Computed values

When rhombohedral GePt2SiTi2 in R3m is calculated with GGA-PBEsol, the direction-averaged hole mass m_h (harmonic mean) is 0.703 m₀, the arithmetic mean of the Voigt and Reuss shear moduli is 69.24 GPa, the Young's modulus (Voigt–Reuss–Hill average) is 183.4 GPa, the c11 is 280.4 GPa and the c12 is 128.5 GPa.
When the (10-10) surface of wurtzite MgTe in P63mc (11.9 Å film) is calculated with r²SCAN, the calculated min. direct gap is 3.099 eV. Experimentally, bulk MgTe (β, wurtzite, P63mc) has a band gap of 3.49 eV (direct).
We ran r²SCAN on a neutral titanium vacancy (V_{Ti}) in orthorhombic intermetallic TiTaAl6 in Cmmm (pure-element reservoirs, 32-atom supercell) and found that its defect formation enthalpy ΔH_f is 2.45 eV.
We ran GGA-PBEsol on monoclinic intermetallic InGa3Al4 in Pm and found that its atomic volume is 18.0 Å^3/atom.
When tetragonal lanthanum scandium tantalum oxide (LaScTa2O8) in I-4 is calculated with SevenNet-l3i5+D3(BJ) (machine-learned potential), the atomic volume is 12.5 Å^3/atom.
When the (100) surface of ZrCuSi2 in P4/nmm (5.5 Å film) is calculated with GGA-PBEsol, the WF is 4.32 eV.
We ran HSE on a neutral interstitial copper atom (Cu_{i}) in wurtzite magnesium selenide in P63mc (simulation box of 36 atoms) (remark: doubtful) and found that its total spin magnetic moment of the cell is 1 μB.
When orthorhombic strontium tin oxide (Sr3Sn2O7) in Cmcm is calculated with r²SCAN, the unit cell dimension a is 20.59 Å, the unit-cell edge length b is 5.808 Å and the unit-cell edge length c is 5.731 Å. When Sr3Sn2O7 (Cmcm) is measured, a = 20.688, b = 5.736, c = 5.71 Å (diffraction, on the paper's own axes).
When rhombohedral lithium magnesium mercury germanide (Li4MgHg2Ge) in R3m is calculated with PBE+D3(BJ), the mean density of states in a window of roughly ±0.4 eV centred on E_F is 0.242 states/eV per atom.
When B3 aluminum arsenide is calculated with GFN1-xTB (tight binding), the atomic volume is 21.7 Å^3/atom. As measured, it has a volume of 22.67 Å³/atom (diffraction).
We ran r²SCAN on a neutral Sc-on-Co antisite (6-fold site) in Sc4Co7Ge6 in Im-3m (34-atom cell) and found that its mean density of states in a window of roughly ±0.4 eV centred on E_F is 0.615 states/eV per atom.
When orthorhombic MoSTe3W in Pmn21 is calculated with PBE+D3(BJ), the average electron effective mass is 0.68 m₀.
We ran LDA on a neutral Si-on-Sn antisite in SnSi7 in Amm2 (32-atom cell, Sn-rich) (remark: doubtful: it includes the strain energy of another functional's geometry) and found that its defect formation enthalpy ΔH_f is -0.66 eV.
When trigonal SeTeZn2(11-20) surface in P3m1 (10.3 Å thick film) is calculated with HSEsol, the CBM depth below vacuum is 3.40 eV.
We ran rigid-ion Morse (force field) on Zn2SnGeO6 in C2/m and found that its atomic volume is 11.5 Å^3/atom.
When a sheet of In2Te3 in R-3m (3 layers) is calculated with PBE+D3(BJ), the cleavage energy E_cl is 0.56 J m⁻².
When the (110) surface of Co in Fm-3m (6.1 Å film) is calculated with GGA-PBE, the mean density of states in a window of roughly ±0.2 eV centred on E_F is 1.189 states/eV per atom, the electron spin polarization in an energy window around E_F is -75.20 % and the maximum local spin moment is 1.825 μB.
We ran LDA on a 2D slab of rhombohedral yttrium(III) selenide in R-3m (3 ML) and found that its calculated min. direct gap is 2.162 eV.
We ran GGA-PBEsol on cubic intermetallic Nb6AlGa in Pm-3 and found that its mean density of states in a window of roughly ±0.4 eV centred on E_F is 1.228 states/eV per atom.
We ran optB86b-vdW on a neutral Bi vacancy in Au2Bi in Fd-3m (24-atom cell) (remark: doubtful) and found that its mean density of states in a window of roughly ±0.4 eV centred on E_F is 0.336 states/eV per atom.
We ran LDA on InGa3O6 in R3 (remark: doubtful: it includes the strain energy of another functional's geometry) and found that its E_form is -2.03 eV atom⁻¹.
We ran GGA-PBE on the (010) facet of orthorhombic tin germanide (SnGe2) in Imm2 (H-terminated 12.8 Å slab) and found that its z_max − z_min of the non-H nuclei in the slab is 10.59 Å and its d_min (non-H atoms only) is 2.483 Å.
We ran MEAM (force field) on cubic niobium(110) surface in Im-3m (4.6 Å thick film) and found that its surface energy is 2.16 J m⁻². Measurements on Nb (Im-3m) find a mean surface energy of 2.1 J/m² (high temperature, near melting point).
We ran WC on a neutral nitrogen vacancy (V_{N}) (next to 3 Mo and 3 W) in trigonal tungsten molybdenum nitride (WMo3N4) in P-3m1 (pure-element reservoirs, 32-atom supercell) (remark: doubtful: it includes the strain energy of another functional's geometry) and found that its defect formation enthalpy ΔH_f is 1.91 eV.